First-principles data

## MgZn2-type ScRu2, substitutional titanium on the scandium site, 25% Ti
r²SCAN results
lattice parameter along the a axis: 5.075 angstrom
cell parameter along the c axis: 8.569 angstrom
avg. dopant–NN distance (16 neighbors): 3.030 angstrom
relative change in volume per atom: -1.672 %

## orthorhombic ZnSiN2 in Pna21
PBE results
lattice parameter along the a axis: 5.283 angstrom
lattice constant b: 6.310 angstrom
cell parameter along the c axis: 5.072 angstrom
D_calc: 4.772 g/cm^3
mean nearest-neighbour distance: 1.828 angstrom
minimum distance between any two atoms: 1.748 angstrom
observed: a = 5.246, b = 6.28, c = 5.022 Å (powder XRD, on the paper's own axes)

## SnZnSe2 in R3m
PBE+D3(BJ) results
lattice parameter along the a axis: 3.979 angstrom
cell parameter along the c axis: 23.48 angstrom
D_calc: 5.292 g/cm^3
mean nearest-neighbour distance: 2.563 angstrom
average spacing between neighboring layers: 7.826 angstrom

## hexagonal WO3 in P6/mmm, Nb substituting for W, 11.1% Nb
r²SCAN results
lattice parameter along the a axis: 7.437 angstrom
cell parameter along the c axis: 3.824 angstrom
avg. dopant–NN distance (6 neighbors): 1.960 angstrom
relative change in volume per atom: 1.043 %

## Cd3 Mg1 O4 in No. 215, substitutional yttrium on the cadmium site, 8.33% Y
PBEsol results
lattice parameter along the a axis: 4.950 angstrom
avg. dopant–NN distance (4 neighbors): 2.141 angstrom
relative change in volume per atom: 0.781 %

## As1 Hf2 P1 Ru2 in No. 174, substitutional germanium on the arsenic site (next to 6 Hf and 3 Ru), 1 in 6
LDA results
lattice parameter along the a axis: 6.387 angstrom
cell parameter along the c axis: 7.644 angstrom
avg. dopant–NN distance (9 neighbors): 2.650 angstrom
relative change in volume per atom: 0.090 %

## TaNi3 in Pmmn
PBEsol results
lattice parameter along the a axis: 4.193 angstrom
lattice constant b: 5.046 angstrom
cell parameter along the c axis: 4.493 angstrom
D_calc: 12.47 g/cm^3
mean nearest-neighbour distance: 2.498 angstrom
minimum distance between any two atoms: 2.489 angstrom
observed: a = 4.24, b = 5.1, c = 4.52 Å (diffraction, on the paper's own axes)

## Al2 N1 P1 in No. 21, substitutional sulfur on the phosphorus site, under +0.8% of biaxial strain in the (110) plane (on the ordered crystal's own axes), 1 in 8
PBE results
lattice parameter along the a axis: 4.900 angstrom
lattice constant b: 4.993 angstrom
cell parameter along the c axis: 4.954 angstrom
avg. dopant–NN distance (4 neighbors): 2.355 angstrom
relative change in volume per atom: -0.351 %

## As1 I1 W1 in No. 6
r2SCAN+D3(BJ) results
lattice parameter along the a axis: 6.242 angstrom
lattice constant b: 3.429 angstrom
cell parameter along the c axis: 13.21 angstrom
D_calc: 9.063 g/cm^3
mean nearest-neighbour distance: 2.636 angstrom
conventional-cell β: 90.78 degrees

## Hf1 Si2 Ti1 in No. 11, under -0.8% of biaxial strain in the (001) plane (on the ordered crystal's own axes)
PBEsol results
lattice parameter along the a axis: 5.057 angstrom
lattice constant b: 3.655 angstrom
cell parameter along the c axis: 6.721 angstrom

## TiBr3, sheet
PBE results
lattice parameter along the a axis: 6.483 angstrom
distance between the outermost atomic planes: 3.015 angstrom

## Co2 Ni1 Si6 in No. 12
r²SCAN results
lattice parameter along the a axis: 5.326 angstrom
lattice constant b: 5.326 angstrom
cell parameter along the c axis: 8.426 angstrom

## Mo1 Se4 Ta1 in No. 8
PBE+D3(BJ) results
lattice parameter along the a axis: 12.54 angstrom
lattice constant b: 3.358 angstrom
cell parameter along the c axis: 5.825 angstrom
D_calc: 8.123 g/cm^3
mean nearest-neighbour distance: 2.550 angstrom
conventional-cell β: 98.76 degrees

## Co1 Ni1 Si2 in No. 25, substitutional zinc on the nickel site, 12.5% Zn
PBE results
lattice parameter along the a axis: 2.964 angstrom
lattice constant b: 3.305 angstrom
cell parameter along the c axis: 4.742 angstrom
avg. dopant–NN distance (6 neighbors): 2.507 angstrom
relative change in volume per atom: 1.377 %

## Ti2SiGe in Pmmm
PBEsol results
lattice parameter along the a axis: 3.628 angstrom
lattice constant b: 3.769 angstrom
cell parameter along the c axis: 4.346 angstrom

## Ge1 Si1 in No. 119, substitutional arsenic on the germanium site (next to 2 Ge and 2 Si), under -0.8% of biaxial strain in the (001) plane, 1 in 15
PBEsol results
lattice parameter along the a axis: 3.891 angstrom
cell parameter along the c axis: 16.81 angstrom
avg. dopant–NN distance (4 neighbors): 2.453 angstrom
relative change in volume per atom: 0.079 %

## Ga2 In2 Se3 Te1 in No. 156, substitutional lead on the indium site (site 1 of 2), 1 in 8
PBE+D3(BJ) results
lattice parameter along the a axis: 3.999 angstrom
cell parameter along the c axis: 16.60 angstrom
avg. dopant–NN distance (4 neighbors): 2.797 angstrom
relative change in volume per atom: 1.080 %

## Ge3 Si5 in No. 8
PBE results
lattice parameter along the a axis: 9.614 angstrom
lattice constant b: 3.931 angstrom
cell parameter along the c axis: 9.667 angstrom
D_calc: 3.258 g/cm^3
mean nearest-neighbour distance: 2.396 angstrom
conventional-cell β: 90.01 degrees

## C1 Hf1 N2 Zr2 in No. 156, substitutional lead on the zirconium site (next to 6 N), 1 in 8
PBEsol results
lattice parameter along the a axis: 3.276 angstrom
cell parameter along the c axis: 7.992 angstrom
avg. dopant–NN distance (6 neighbors): 2.455 angstrom
relative change in volume per atom: 3.420 %

## ZrO2 in Ccce, Bi substituting for Zr, under +2% of biaxial strain in the (110) plane, 1 in 8
PBEsol results
lattice parameter along the a axis: 5.075 angstrom
lattice constant b: 5.174 angstrom
cell parameter along the c axis: 5.280 angstrom
avg. dopant–NN distance (4 neighbors): 2.206 angstrom
relative change in volume per atom: 1.303 %

## hafnium trialuminide in No. 12, substitutional silicon on the aluminum site (site 1 of 3), 1 in 24
PBEsol results
lattice parameter along the a axis: 5.587 angstrom
lattice constant b: 5.588 angstrom
cell parameter along the c axis: 9.001 angstrom
avg. dopant–NN distance (12 neighbors): 2.863 angstrom
relative change in volume per atom: -0.509 %

## Ba2Ag2CS in P-6m2, N substituting for C, 1 in 4
PBEsol results
lattice parameter along the a axis: 4.266 angstrom
cell parameter along the c axis: 9.049 angstrom
avg. dopant–NN distance (3 neighbors): 2.888 angstrom
relative change in volume per atom: 2.765 %

## wurtzite indium(III) nitride in No. 186, substitutional silicon on the indium site, 1 in 18
LDA results
lattice parameter along the a axis: 3.472 angstrom
cell parameter along the c axis: 5.631 angstrom
avg. dopant–NN distance (4 neighbors): 1.790 angstrom
relative change in volume per atom: -2.389 %

## chromium(VI) oxide in No. 40, substitutional vanadium on the chromium site, 12.5% V
PBE+D3(BJ) results
lattice parameter along the a axis: 5.786 angstrom
lattice constant b: 8.521 angstrom
cell parameter along the c axis: 4.693 angstrom
avg. dopant–NN distance (4 neighbors): 1.734 angstrom
relative change in volume per atom: -0.731 %

## Au1 Ni2 Sn1 in No. 225
PBEsol results
lattice parameter along the a axis: 6.102 angstrom
D_calc: 12.66 g/cm^3
mean nearest-neighbour distance: 2.642 angstrom
minimum distance between any two atoms: 2.642 angstrom

## Ge1 Hf2 O6 Sn1, substitutional niobium on the hafnium site in a sheet, 1 in 6
r²SCAN results
lattice parameter along the a axis: 5.300 angstrom
distance between the outermost atomic planes: 4.274 angstrom
avg. dopant–NN distance (6 neighbors): 2.056 angstrom
per-atom area change ΔA/A_0: -0.918 %

## Lu1 Rb1 Se2 in No. 166
PBE results
lattice parameter along the a axis: 4.164 angstrom
cell parameter along the c axis: 23.93 angstrom
D_calc: 5.798 g/cm^3
mean nearest-neighbour distance: 2.997 angstrom
minimum distance between any two atoms: 2.850 angstrom
observed: a = 4.129, c = 23.614 Å (153 K, diffraction)

## Ni1 Pt3 Si4 in No. 6, substitutional antimony on the silicon site (next to 2 Ni, 4 Pt and 2 Si), 6.25% Sb
PBEsol results
lattice parameter along the a axis: 5.481 angstrom
lattice constant b: 3.589 angstrom
cell parameter along the c axis: 5.884 angstrom
avg. dopant–NN distance (8 neighbors): 2.684 angstrom
relative change in volume per atom: 2.255 %

## Ga4 In3 P7 in No. 1, substitutional lead on the indium site (site 2 of 3), 1 in 6
PBEsol results
lattice parameter along the a axis: 3.981 angstrom
lattice constant b: 6.933 angstrom
cell parameter along the c axis: 12.02 angstrom
avg. dopant–NN distance (4 neighbors): 2.670 angstrom
relative change in volume per atom: 1.618 %

## rutile ruthenium(IV) oxide, substitutional fluorine on the oxygen site, 12.5% F
PBEsol results
lattice parameter along the a axis: 4.500 angstrom
cell parameter along the c axis: 3.108 angstrom
avg. dopant–NN distance (3 neighbors): 2.094 angstrom
relative change in volume per atom: 1.937 %

## cubic strontium fluoride in No. 225
PBEsol results
lattice parameter along the a axis: 5.767 angstrom
D_calc: 4.349 g/cm^3
mean nearest-neighbour distance: 2.497 angstrom
minimum distance between any two atoms: 2.497 angstrom
observed: a = 5.8 Å (300 K), density = 4.24 g/cm³ (293 K)

## Cd1 Te2 Zn1 in No. 156
PBEsol results
lattice parameter along the a axis: 4.417 angstrom
cell parameter along the c axis: 22.00 angstrom